Calculated properties

| Compound | Space group | Method | Bandgap (r2SCAN, SOC not included) [eV] | observed |
|---|---|---|---|---|
| rhombohedral YInGa2Cl6 | No. 146 | r²SCAN | 3.23 | - |
| SrZnO2 | I-42d | r²SCAN | 2.52 | SrZnO2 (Pnma): band gap = 3.95 eV (nanostructure, optical absorption edge) |
| orthorhombic CdTe | No. 59 | r²SCAN | 1.38 | CdTe (phase not stated): band gap = 1.5 eV (unstressed) |
| KZnSeF | P63mc | r²SCAN | 2.57 | - |